Computed values

ordered Zr<sub>0.25</sub>Ti<sub>0.75</sub>O<sub>2</sub> (space group P-4m2), +1.2% equibiaxial strain in (001) | PBE | unit-cell parameter a: 3.907 Å | c: 9.839 Å | density ρ: 4.011 g/cm^3 | average nearest-neighbor distance: 1.983 Å | shortest Zr nearest-neighbour distance: 2.040 Å | longest Zr bond length in the first coordination shell: 2.195 Å
In<sub>3</sub>Ga<sub>2</sub>AlN<sub>6</sub> (space group Cm) | PET-MAD-S 1.6 (machine-learned potential) | formation energy per atom: -0.50 eV per atom
low quartz (SiO<sub>2</sub>) | GLLB-SC | calculated lowest direct band-gap energy E<sub>dir</sub>: 10.12 eV; vs experiment: SiO2 (P42/mnm): optical gap = 8.75 eV (single crystal, 290 K, optical absorption threshold)
In<sub>2</sub>GaSb<sub>3</sub> (space group I-4m2) | PBE (remark: doubtful) | isotropic shear modulus μ (Hill approximation): 20.44 GPa | E<sub>Hill</sub>: 52.19 GPa | c<sub>11</sub>: 68.10 GPa | c<sub>12</sub>: 19.34 GPa | c<sub>13</sub>: 29.01 GPa | c<sub>33</sub>: 59.71 GPa
PdNiGe<sub>2</sub> (space group P2<sub>1</sub>/m) | SevenNet-l3i5 (machine-learned potential) | mean atomic volume: 15.3 Å^3/atom
Zn<sub>6</sub>SeS<sub>2</sub>Te<sub>3</sub> (space group P31m) | r²SCAN+SOC | formation energy per atom: -0.68 eV per atom
NbSSe (space group R3m) | optB88-vdW | mean atomic volume: 21.5 Å^3/atom
BiSbSTe<sub>2</sub> (space group R3m) | PBE+D3(BJ) | bulk modulus B<sub>0</sub>: 40 GPa
MgCu<sub>5</sub>S<sub>3</sub>Se<sub>3</sub> (space group P3m1) | PBEsol | mean atomic volume: 19.2 Å^3/atom
tetragonal ZrO<sub>2</sub>, [100] axis strained uniaxially by +0.8% | PBEsol | static dielectric constant ε<sub>0</sub>: 55.1; vs experiment: unstrained ZrO2 (tetragonal, P42/nmc): static permittivity = 26 (ceramic, 298 K, at 100 kHz)
VTi<sub>2</sub>MoSi<sub>8</sub> (space group P4/mmm) | LDA | density ρ: 4.906 g/cm^3 | average nearest-neighbor distance: 2.564 Å | unit-cell parameter a: 3.144 Å | c: 16.00 Å | Ti-site bond length averaged over the 10 nearest neighbours: 2.652 Å
ordered GaP<sub>0.5</sub>As<sub>0.5</sub> (space group R3m), with the lattice vectors of In<sub>2</sub>PAs | PBE | min. optical phonon freq. at Γ (imag. as negative): 73.28 cm^-1